Calculated properties

In experiments on Sn (Fd-3m) at ambient pressure, the C12 is 29.3 GPa (semiconducting form). In experiments on Sn (I41/amd) at ambient pressure, the shear modulus is 18 GPa. In experiments on Sn (body-centred tetragonal, I41/amd) at ambient pressure, the Young's modulus is 55 GPa. In experiments on Sn (gray tin, Fd-3m) at ambient pressure, the C44 is 36.2 GPa (300 K). In experiments on Sn (α (diamond cubic), Fd-3m) at ambient pressure, the C11 is 69.1 GPa. PBEsol gives Sn (No. 227) (under an applied pressure of 8 GPa) a shear modulus (Hill average) of 23.55 GPa, a Young's modulus (Hill average) of 64.22 GPa, an elastic constant C11 of 99.15 GPa, an elastic constant C12 of 68.21 GPa and an elastic constant C44 of 31.20 GPa.

MACE-MPA-0 (machine-learned potential) gives Cd2InAlO5 (P63/mmc) a shear modulus (Hill average) of 33.63 GPa, a Young's modulus (Hill average) of 92.78 GPa, an elastic constant C11 of 168.5 GPa, an elastic constant C12 of 95.92 GPa, an elastic constant C13 of 99.24 GPa and an elastic constant C33 of 246.2 GPa.

PET-OMat-S (machine-learned potential) gives La4C2N5 (No. 12) a shear modulus (Hill average) of 71.54 GPa, a Young's modulus (Hill average) of 182.3 GPa, a Poisson's ratio (Hill average) of 0.274, a longitudinal speed of sound in a polycrystal of 5.846 km/s, a transverse speed of sound in a polycrystal of 3.259 km/s and an elastic Debye temperature of 442.4 K.

MACE-MPA-0 (machine-learned potential) predicts that Ge3Hf3N8 (No. 6) has a shear modulus (Hill average) of 38.25 GPa, a Young's modulus (Hill average) of 100.0 GPa, a Poisson's ratio (Hill average) of 0.308, a longitudinal speed of sound in a polycrystal of 4.389 km/s, a transverse speed of sound in a polycrystal of 2.312 km/s and an elastic Debye temperature of 316.8 K.